LAK run on Mn2 O6 Ti1 Zr1 (#146), ε_biax = +1.5% in the (0001) plane, all other strains zero finished: magnetic moment = 0.00 μB/atom
r2SCAN meta-GGA run on Br1 Cr1 Mg1 P1 (#25), shear strain of +1.5% between the [010] and [001] directions finished: magnetic moment = 1.00 μB/atom
LAK run on HfVTi2O8 (Cmm2) finished: magnetic moment = 0.08 μB/atom
PBE+U run on K2 Mn6 O13 (#12) finished: magnetic moment = 0.86 μB/atom
DFT-LDA run on Sc1 V1 Zn2 (#123), shear strain of +3.6% between the [100] and [001] directions finished: magnetic moment = 0.25 μB/atom
DFT (PBEsol) run on CsCrCl3 (P63/mmc) finished: magnetic moment = 0.80 μB/atom
revTPSS run on As2 Co1 Li2 Mn1 (#115), -2.4% equibiaxial strain in (001) finished: magnetic moment = 0.39 μB/atom
DFT (PBEsol) run on Cu1 Ni1 (#12) finished: magnetic moment = 0.06 μB/atom
DFT (PBEsol) run on Al2 Co1 Nb1 (#123), shear strain of +1.5% between the [110] and [001] directions finished: magnetic moment = 0.11 μB/atom
DFT (PBEsol) run on fcc Fe (Fm-3m) (remark: not the ground state) finished: magnetic moment = 0.40 μB/atom [expt.: Fe (fcc, Fm-3m): saturation moment per atom 2.5 μB (film, metastable fcc, epitaxial, high-spin, lattice constant 3.65 A)]
r2SCAN meta-GGA run on Ag2 Cr1 F6 Na1 (#14) finished: magnetic moment = 0.30 μB/atom
DFT (PBEsol) run on Co4 Fe1 Ni1 (#156) finished: magnetic moment = 1.56 μB/atom
DFT-LDA run on Nb1 O6 Ru1 Sr2 (#127) finished: magnetic moment = 0.09 μB/atom
r2SCAN meta-GGA run on SmSbTe (P4/nmm), +0.75% shear strain between [110] and [001] finished: magnetic moment = 1.75 μB/atom
DFT (PBEsol) run on Fe7Co4Mn3 (P4/mmm) finished: magnetic moment = 2.04 μB/atom
DFT (PBEsol) run on MnCoPd3Fe3 (Pmm2) finished: magnetic moment = 1.89 μB/atom
DFT-LDA run on Heusler MnPd2Ge finished: magnetic moment = 1.00 μB/atom [expt.: saturation moment per atom 0.8 μB]
DFT (PBEsol) run on Cl4 Fe3 Ga3 N4 (#44), ε_biax = +2.4% in the (001) plane, all other strains zero finished: magnetic moment = 0.85 μB/atom
DFT (PBEsol) run on As2 Au1 Mn1 Sr1 (#119), shear strain of +3.6% between the [001] and [100] directions finished: magnetic moment = 0.80 μB/atom
DFT (PBE) run on Ti2TaWCo8 (R3m), +2% biaxial strain in the (0001) plane, other dimensions held finished: magnetic moment = 0.26 μB/atom
DFT (PBEsol) run on Co1 Hf1 Ni1 Si2 (#119), shear strain of +3.6% between the [001] and [110] directions finished: magnetic moment = 0.08 μB/atom
DFT-LDA run on L10 CoPd, +2% equibiaxial strain in (001) finished: magnetic moment = 1.13 μB/atom [expt.: unstrained CoPd (alloy, Fm-3m): saturation moment per atom 1.165 μB (magnetic induction)]
DFT (PBE) run on Cr1 La1 Sn4 (#51) finished: magnetic moment = 0.00 μB/atom
DFT (PBEsol) run on Nb1 O4 Ti1 (#119), -0.8% strain applied along the [110] axis finished: magnetic moment = 0.09 μB/atom
DFT (PBEsol) run on Cr1 Ge2 Mo1 S2 (#10) (remark: not the ground state) finished: magnetic moment = 0.16 μB/atom
DFT (PBE) run on Fe1 Mn1 Ni6 (#123) finished: magnetic moment = 1.26 μB/atom
PBE+U run on Li2Ni2SeO6 (C2/m) finished: magnetic moment = 0.00 μB/atom
DFT (PBEsol) run on VNbO4 (Cmmm), +3% biaxial strain in the (010) plane finished: magnetic moment = 0.32 μB/atom
r2SCAN meta-GGA run on Co2 Ir1 (#139), at the lattice parameters of Co2Cu finished: magnetic moment = 1.40 μB/atom
DFT (PBEsol) run on Fe1 Ge1 Rh1 (#189), shear strain of +4.5% between the [11-20] and [1-100] directions finished: magnetic moment = 0.95 μB/atom
LAK run on C1 Ca1 Fe1 O2 (#123), at the lattice parameters of SrFeCO2 finished: magnetic moment = 0.38 μB/atom
DFT (PBE) run on Co3 Ni2 Pd5 (#156) finished: magnetic moment = 0.84 μB/atom